Computed values

wurtzite-stannite Cu2ZnGeS4 (Pmn21) | DFT (r2SCAN) | shear modulus 37 GPa | Young's modulus 97 GPa
Co$_{9}$S$_{4}$ (I4/m) | DFT (r2SCAN) | shear modulus 48 GPa | Young's modulus 116 GPa
YRu$_{2}$P$_{2}$ (I4/mmm) | DFT (r2SCAN) | shear modulus 107 GPa | Young's modulus 267 GPa
Pt$_{2}$FeGa (I4/mmm) | DFT (r2SCAN) | shear modulus 70 GPa | Young's modulus 190 GPa
Sc$_{5}$CN$_{4}$ (I4/m) | DFT (r2SCAN) | shear modulus 139 GPa | Young's modulus 338 GPa
Ca3Cu4MgN4 (P-4m2) | DFT (r2SCAN) | shear modulus 56 GPa | Young's modulus 143 GPa
Na$_{4}$W$_{5}$S$_{20}$ (P1) | r2SCAN+rVV10 | shear modulus 16 GPa | Young's modulus 39 GPa
La$_{4}$Bi$_{3}$Te (I4/mmm) | r2SCAN+rVV10 | shear modulus 31 GPa | Young's modulus 79 GPa
Mg$_{3}$Ga$_{4}$O$_{9}$ (C2/m) | DFT (r2SCAN) | shear modulus 95 GPa | Young's modulus 240 GPa
AlWO$_{4}$ (P$\bar{4}$2$_{1}$m) | r2SCAN+U | shear modulus 145 GPa | Young's modulus 367 GPa
K$_{4}$Sc$_{14}$S$_{21}$ (Cm) | DFT (r2SCAN) | shear modulus 26 GPa | Young's modulus 65 GPa
Ti9GeS16 (C2/m) | DFT (r2SCAN) | shear modulus 40 GPa | Young's modulus 97 GPa
Sr2RuMoO8 (I-4, No. 82) | DFT (r2SCAN) | shear modulus 31 GPa | Young's modulus 82 GPa
Co7AuAs16O48 (C2/m) | r2SCAN+U | shear modulus 76 GPa | Young's modulus 197 GPa
defect pyrochlore PbTcO$_{3}$ | DFT (r2SCAN) | shear modulus 77 GPa | Young's modulus 200 GPa
CuAlTe$_{2}$ (Pmc2$_{1}$) | DFT (r2SCAN) | shear modulus 27 GPa | Young's modulus 69 GPa
V$_{3}$Cu$_{4}$ (I4/mmm) | DFT (r2SCAN) | shear modulus 66 GPa | Young's modulus 173 GPa
La$_{2}$Pd (C2/m) | DFT (r2SCAN) | shear modulus 16 GPa | Young's modulus 42 GPa
AgV$_{2}$O$_{6}$ (P$\bar{1}$) | r2SCAN+U | shear modulus 46 GPa | Young's modulus 120 GPa
HfTa$_{3}$Ni$_{2}$ (Fmm2) | DFT (r2SCAN) | shear modulus 59 GPa | Young's modulus 163 GPa
MgAl$_{2}$O$_{4}$ (Imma) | DFT (r2SCAN) | shear modulus 128 GPa | Young's modulus 317 GPa; vs experiment: MgAl2O4 (Fd-3m): shear modulus 112 GPa (ceramic, 298 K, dense, grain size 10 um); MgAl2O4 (spinel, Fd-3m): Young's modulus 237.9 GPa (ceramic, about 5% porosity)
Sc$_{3}$ZrN (Pm$\bar{3}$m) | DFT (r2SCAN) | shear modulus 53 GPa | Young's modulus 135 GPa
Hf$_{3}$N$_{2}$ (R3m) | DFT (r2SCAN) | shear modulus 103 GPa | Young's modulus 265 GPa
Tl$_{4}$Ru$_{4}$O$_{13}$ (Pmma) | DFT (r2SCAN) | shear modulus 83 GPa | Young's modulus 210 GPa
Zr$_{6}$Cu$_{3}$Bi$_{2}$Sb$_{7}$ (P$\bar{4}$m2) | DFT (r2SCAN) | shear modulus 46 GPa | Young's modulus 120 GPa
BaLaF$_{5}$ (C2/c) | r2SCAN+U | shear modulus 17 GPa | Young's modulus 47 GPa
Ti$_{5}$C$_{3}$O$_{2}$ (C2/m) | DFT (r2SCAN) | shear modulus 165 GPa | Young's modulus 403 GPa
CsAgTe (C2/m) | r2SCAN+rVV10 | shear modulus 8 GPa | Young's modulus 22 GPa
Ni$_{5}$Pt$_{3}$ (R$\bar{3}$m) | DFT (r2SCAN) | shear modulus 104 GPa | Young's modulus 270 GPa
CsBa$_{3}$La$_{4}$Au$_{12}$Zn$_{4}$ (P6/mmm) | DFT (r2SCAN) | shear modulus 16 GPa | Young's modulus 45 GPa
Ti$_{3}$Si$_{2}$ (P6$_{3}$mc) | DFT (r2SCAN) | shear modulus 99 GPa | Young's modulus 242 GPa
NbN (P$\bar{6}$2m) | DFT-PBEsol | shear modulus 177 GPa | Young's modulus 445 GPa; vs experiment: NbN (hexagonal epsilon, P63/mmc): shear modulus 201 GPa (ceramic, 300 K, ultrasonic measurements); NbN (phase not stated): Young's modulus 493 GPa